Computed values

Formula, Symmetry, System, Theory, Result, expt.
Pb3Ta4O13, R3m, temperature: 300, "Boltzmann equation in PET-MAD, on a structure that the potential relaxed and DFT didn't", "MLIP-BTE fraction of phonon thermal conductivity arising from intermode tunneling at 300 K 32.57 %; proportion of heat-carrying phonon scattering due to 4-phonon interactions at 300 K (Peierls-Boltzmann equation, machine-learning force field) 10.5 %; phonon mean free path at which the normalized cumulative κL reaches 0.5 (BTE with an MLFF, T = 300 K) 3.0 nm; κph(300 K) along a from Boltzmann transport with a machine-learned force field 2.07 W/m-K; lattice thermal conductivity along the b axis at 300 K from the Boltzmann transport equation with a machine-learning potential 2.07 W/m-K; κL along c at 300 K (MLIP-BTE) 2.25 W/m-K", -
LiMgAlF6, P312, temperature: 300, "Boltzmann equation in PET-MAD, on a structure that the potential relaxed and DFT didn't", "MLIP-BTE fraction of phonon thermal conductivity arising from intermode tunneling at 300 K 10.00 %; proportion of heat-carrying phonon scattering due to 4-phonon interactions at 300 K (Peierls-Boltzmann equation, machine-learning force field) 7.0 %; phonon mean free path at which the normalized cumulative κL reaches 0.5 (BTE with an MLFF, T = 300 K) 11.6 nm; κph(300 K) along a from Boltzmann transport with a machine-learned force field 6.38 W/m-K; lattice thermal conductivity along the b axis at 300 K from the Boltzmann transport equation with a machine-learning potential 6.38 W/m-K; κL along c at 300 K (MLIP-BTE) 9.23 W/m-K", -
In4Ga3N7, P3_1, temperature: 300, "Boltzmann equation in PET-MAD, on a structure that the potential relaxed and DFT didn't", "MLIP-BTE fraction of phonon thermal conductivity arising from intermode tunneling at 300 K 1.67 %; proportion of heat-carrying phonon scattering due to 4-phonon interactions at 300 K (Peierls-Boltzmann equation, machine-learning force field) 3.8 %; phonon mean free path at which the normalized cumulative κL reaches 0.5 (BTE with an MLFF, T = 300 K) 264.3 nm; κph(300 K) along a from Boltzmann transport with a machine-learned force field 26.95 W/m-K; lattice thermal conductivity along the b axis at 300 K from the Boltzmann transport equation with a machine-learning potential 26.95 W/m-K; κL along c at 300 K (MLIP-BTE) 36.80 W/m-K", -
BeAl2Te4, Amm2, temperature: 300, "Boltzmann equation in PET-MAD, on a structure that the potential relaxed and DFT didn't", "MLIP-BTE fraction of phonon thermal conductivity arising from intermode tunneling at 300 K 1.00 %; proportion of heat-carrying phonon scattering due to 4-phonon interactions at 300 K (Peierls-Boltzmann equation, machine-learning force field) 11.0 %; phonon mean free path at which the normalized cumulative κL reaches 0.5 (BTE with an MLFF, T = 300 K) 26.8 nm; κph(300 K) along a from Boltzmann transport with a machine-learned force field 7.32 W/m-K; lattice thermal conductivity along the b axis at 300 K from the Boltzmann transport equation with a machine-learning potential 3.43 W/m-K; κL along c at 300 K (MLIP-BTE) 2.23 W/m-K", -
GeO2, P3121, temperature: 300, "Boltzmann equation in PET-MAD, on a structure that the potential relaxed and DFT didn't", "MLIP-BTE fraction of phonon thermal conductivity arising from intermode tunneling at 300 K 3.60 %; proportion of heat-carrying phonon scattering due to 4-phonon interactions at 300 K (Peierls-Boltzmann equation, machine-learning force field) 18.6 %; phonon mean free path at which the normalized cumulative κL reaches 0.5 (BTE with an MLFF, T = 300 K) 30.3 nm; κph(300 K) along a from Boltzmann transport with a machine-learned force field 4.91 W/m-K; lattice thermal conductivity along the b axis at 300 K from the Boltzmann transport equation with a machine-learning potential 4.91 W/m-K; κL along c at 300 K (MLIP-BTE) 10.39 W/m-K", "GeO2 (P42/mnm): thermal conductivity 52.9 W/(m K) (film, 1100 nm, along c, 300 K, time-domain thermoreflectance)"
Cu2ZnSiSe4 (copper zinc silicon selenide), I-42m, temperature: 300, "Boltzmann equation in PET-MAD, on a structure that the potential relaxed and DFT didn't", "MLIP-BTE fraction of phonon thermal conductivity arising from intermode tunneling at 300 K 2.36 %; proportion of heat-carrying phonon scattering due to 4-phonon interactions at 300 K (Peierls-Boltzmann equation, machine-learning force field) 14.6 %; phonon mean free path at which the normalized cumulative κL reaches 0.5 (BTE with an MLFF, T = 300 K) 146.0 nm", -
Zn5Ni2O9, I4_1/acd, temperature: 300, "Boltzmann equation in PET-MAD, on a structure that the potential relaxed and DFT didn't", "MLIP-BTE fraction of phonon thermal conductivity arising from intermode tunneling at 300 K 18.99 %; proportion of heat-carrying phonon scattering due to 4-phonon interactions at 300 K (Peierls-Boltzmann equation, machine-learning force field) 4.4 %; phonon mean free path at which the normalized cumulative κL reaches 0.5 (BTE with an MLFF, T = 300 K) 50.1 nm; κph(300 K) along a from Boltzmann transport with a machine-learned force field 3.97 W/m-K; lattice thermal conductivity along the b axis at 300 K from the Boltzmann transport equation with a machine-learning potential 3.97 W/m-K; κL along c at 300 K (MLIP-BTE) 4.46 W/m-K", -
Li2Be2SiS5, C2, temperature: 300, "Boltzmann equation in PET-MAD, on a structure that the potential relaxed and DFT didn't", "MLIP-BTE fraction of phonon thermal conductivity arising from intermode tunneling at 300 K 0.92 %; proportion of heat-carrying phonon scattering due to 4-phonon interactions at 300 K (Peierls-Boltzmann equation, machine-learning force field) 8.2 %; phonon mean free path at which the normalized cumulative κL reaches 0.5 (BTE with an MLFF, T = 300 K) 99.6 nm; κph(300 K) along a from Boltzmann transport with a machine-learned force field 17.22 W/m-K; lattice thermal conductivity along the b axis at 300 K from the Boltzmann transport equation with a machine-learning potential 14.30 W/m-K; κL along c at 300 K (MLIP-BTE) 14.75 W/m-K", -